Calculated properties

DFT-PBEsol gives cubic TiAg2Al (Fm-3m, cubic) a D(E) averaged from about 0.2 eV below to about 0.2 eV above EF of 0.555 states/eV per atom, a Fermi velocity averaged over the Fermi surface of 4.101 10⁵ m/s, a VRH shear modulus G of 32.34 GPa, an E_VRH of 89.60 GPa, an elastic constant C11 of 137.9 GPa and an elastic constant C12 of 126.2 GPa.
DFT (r2SCAN) gives rhombohedral LaCuO3 (R-3c, rhombohedral) a lattice parameter a of 5.487 Å, a lattice parameter c of 13.18 Å, a crystal density of 7.263 g/cc and a mean nearest-neighbour distance of 2.052 Å. Experiment gives it a = 5.499, c = 13.217 Å (diffraction).
hybrid DFT (HSE06) predicts that tetragonal PdCuMg2 (P4/mmm, tetragonal) has a formation enthalpy of -0.5 eV/atom.
MACE-MPA-0 (machine-learned potential) gives trigonal Y3HfAl8 (P3m1, trigonal) a formation enthalpy of -0.5 eV/atom.
SOGGA predicts that monoclinic Cu2HgSiSTe2Se (Cm, monoclinic) (applied [001]–[010] shear of +2.4%) (remark: without LO-TO splitting) has a highest phonon wavenumber at q = 0 (without LO–TO splitting) of 453 cm⁻¹.
DFT-PBEsol gives tetragonal Ba2HfSe4 (I4/mmm, tetragonal) ((001) biaxial strain, ε = +0.5%) (remark: without LO-TO splitting) a highest phonon wavenumber at q = 0 (without LO–TO splitting) of 235 cm⁻¹.
r2SCAN+D3(BJ) predicts that triclinic CuC2NH2I (P-1, triclinic) has a highest Gamma-point phonon wavenumber of the calculated cell of 3179 cm⁻¹.
SevenNet-l3i5 (machine-learned potential) gives BaCdCu2Zn (I-4m2) a formation enthalpy of -0.1 eV/atom.
MACE-MPA-0 (machine-learned potential) predicts that trigonal InAl2BAs4 (P3m1, trigonal) has an elastic constant C44 of 21.68 GPa, an isotropic Poisson ratio (VRH) of 0.330, an estimated Vickers hardness (empirical correlation) of 4.042 GPa, a longitudinal sound velocity vl (polycrystalline) of 4.917 km/s, a speed of sound (shear waves, polycrystal) of 2.474 km/s and a ΘD (elastic) of 291.5 K.
DFT-PBEsol gives tetragonal V5Pd (P4/mmm, tetragonal) (constrained to the Ti5Pd lattice) (remark: without LO-TO splitting) a highest phonon wavenumber at q = 0 (without LO–TO splitting) of 254 cm⁻¹.
PBE0 predicts that zinc-blende SiGe (ε_[110] = +2.25%, uniaxial) has a theoretical E_gap of 1.5 eV. Experiment gives Si0.5Ge0.5 (alloy, amorphous) an optical gap of 1.45 eV (film, hydrogenated a-Si,Ge:H, about 50 at.% Ge, glow discharge, Tauc plot).
DFT (LDA) gives cubic Ba2CrNbO6 (Fm-3m, cubic) (remark: not the ground state) a magnetic moment of 0.3 Bohr magnetons per atom.
hybrid DFT (HSE06) predicts that trigonal NiRu3Cu8 (P-3m1, trigonal) has a D(E) averaged from about 0.4 eV below to about 0.4 eV above EF of 0.384 states/eV per atom.
BEEF-vdW gives SnPtMo2S8 (P-6m2) (remark: doubtful: it relaxed to a cell whose proportions differ from the given one's by over 8%) a formation enthalpy of -0.4 eV/atom.
M06-SX gives cubic MgYPdCu (F-43m, cubic) a D(E) averaged from about 0.2 eV below to about 0.2 eV above EF of 0.525 states/eV per atom and a Fermi velocity averaged over the Fermi surface of 7.904 10⁵ m/s.
DFT (LDA) gives MnTe (I-4m2) a magnetic moment of 0.0 Bohr magnetons per atom.
hybrid DFT (HSE06) gives zinc-blende AlP (F-43m) a theoretical E_gap of 2.3 eV. When it is measured, the band gap is 2.45 eV (300 K, indirect absorption edge).
DFT-PBEsol predicts that cubic YAu2Al (Fm-3m, cubic) (constrained to the ZrAu2Al lattice) has a D(E) averaged from about 0.2 eV below to about 0.2 eV above EF of 0.400 states/eV per atom and a Fermi velocity averaged over the Fermi surface of 7.933 10⁵ m/s.
DFT (r2SCAN) gives tetragonal MgCdZn2S4 (P-42m, tetragonal) ((001) biaxial strain, ε = +1%) a volume per atom of 22 Å^3/atom.
DFT-PBEsol predicts that orthorhombic SrSc2O4 (Ama2, orthorhombic) ((010) biaxial strain, ε = +0.5%) has a strain energy per atom of 0.250 meV atom⁻¹ and a ⟨σ∥⟩ (tension positive) of 0.480 GPa.
r2SCAN+SOC gives tetragonal Y2LuRu2In (I4/mmm, tetragonal) a D(E) averaged from about 0.4 eV below to about 0.4 eV above EF of 0.473 states/eV per atom and an alloy formation enthalpy from the P4/mmm parent compounds Y3Ru2In and Lu3Ru2In of 10.56 meV atom⁻¹.
HISS predicts that WGe2 (P6222) has a volume per atom of 15 Å^3/atom.
DFT (r2SCAN) predicts that hexagonal HfZrCSe (P6_3mc, hexagonal) has a volume per atom of 16 Å^3/atom.
DFT-PBEsol gives trigonal Ba2SrAs2 (P-3m1, trigonal) (under biaxial strain of +1.5% in the (0001) plane, other dimensions fixed) (remark: without LO-TO splitting) a highest phonon wavenumber at q = 0 (without LO–TO splitting) of 134 cm⁻¹.
hybrid DFT (HSE06) gives trigonal IrPt5Ni3 (P31m, trigonal) a magnetic moment of 0.7 Bohr magnetons per atom.
DFT (LDA) predicts that CaMn2P2 (P-3m1) has a magnetic moment of 0.8 Bohr magnetons per atom.
vdW-DF2 gives rhombohedral ZrSe2 (R3m, rhombohedral) a lowest ω_opt(Γ) (< 0 if imaginary) of 47.36 cm⁻¹.
rev-vdW-DF2 gives tetragonal Ni5SbTe2 (I4/mmm, tetragonal) (under 4 GPa pressure) a D(E) averaged from about 0.2 eV below to about 0.2 eV above EF of 0.706 states/eV per atom.
MS-PBEl gives tetragonal Au3Si (I4/mcm, tetragonal) (constrained to the Ir3Si lattice) a theoretical E_gap of 0.0 eV.
DFT (LDA) gives orthorhombic Pt5PdGe2Si (Amm2, orthorhombic) a D(E) averaged from about 0.2 eV below to about 0.2 eV above EF of 0.217 states/eV per atom.
r2SCAN+SOC gives tetragonal Ti4WPd3 (P4/mmm, tetragonal) a formation enthalpy of -0.4 eV/atom.
PBEsol+DMFT predicts that monoclinic Ta2NbCN2 (Cm, monoclinic) has a largest screened d-shell local moment in the paramagnetic phase of 0.028 μB, a maximum short-time (τ = 0) d-shell moment of 1.604 μB and a quasiparticle mass enhancement of 1.032.